| Formula | Space group | System | Theory | Result | expt. |
|---|---|---|---|---|---|
| ScAlC | P4/nmm | - | r2SCAN | energy of formation -0.51 eV per atom | - |
| Mo2O4F | C2/c | - | r2SCAN+U | density 4.12 g/cm³ | - |
| CrMnAs | P4/nmm | - | r2SCAN | volume 16.1 Å³ per atom | - |
| tetragonal Ba2IrO4 | I4/mmm, no. 139 | - | r2SCAN+rVV10 | volume 15.2 Å³ per atom | - |
| monoclinic TlRhSn2S6 | C2/m, no. 12 | start: r²SCAN | GW (G₀W₀@r2SCAN) | theoretical band gap 1.91 eV | - |
| orthorhombic CdZnTe2 | Pna21, no. 33 | - | r2SCAN | net moment 0.00 μB per atom | - |
| Cs2RhO2 | Immm | - | r2SCAN | volume 20.5 Å³ per atom | - |
| TiAuB | P-3m1 | - | PBE | density 10.70 g/cm³; energy above competing phases 92 meV/atom; cohesive energy 5.53 eV/atom; states at Fermi level 0.42 per eV per atom | - |
| hexagonal TbMgIn | P-62m, no. 189 | - | PBE | volume 25.8 Å³ per atom | - |
| MgMnVTe3 | P-6m2 | - | r2SCAN+rVV10 | density 5.84 g/cm³; energy above competing phases 20 meV/atom; cohesive energy 3.67 eV/atom | - |
| tetragonal SrF2 | P4/nmm, no. 129 | - | r2SCAN | volume 15.0 Å³ per atom | SrF2 (Fm-3m): volume 16.26 Å³/atom (diffraction) |
| monoclinic WSe2 | C2/m, no. 12 | - | r2SCAN+rVV10 | volume 21.3 Å³ per atom | WSe2 (P63/mmc): volume 20.26 Å³/atom (diffraction) |
| orthorhombic RbBi3O4Cl2 | Amm2, no. 38 | - | HSE06 | theoretical least direct gap 3.69 eV | - |
| rhombohedral Sr2MnWO6 | R-3, no. 148 | - | r2SCAN | largest atomic moment 4.11 μB; magnetisation 0.00 T; lead of parallel spins over the best other order -22 meV per magnetic atom | Sr2MnWO6 (P21/c): ordered moment 4.54 μB (for Mn, 2.4 K, neutron powder diffraction) |
| orthorhombic Ti2BeB4 | Immm, no. 71 | - | r2SCAN | net moment 0.00 μB per atom | - |
| monoclinic La2ScGaO6 | P21/c, no. 14 | - | r2SCAN | volume 12.6 Å³ per atom | - |